First-principles data

1. CrTi6C4Zr [No. 187]: PET-OMat-S (machine-learned potential) volume 13.0 Å³/atom
2. rock-salt SiC [Fm-3m]: non-SCC DFTB (tight binding) volume 11.4 Å³/atom [measured: SiC (R3m): volume 10.36 Å³/atom (diffraction)]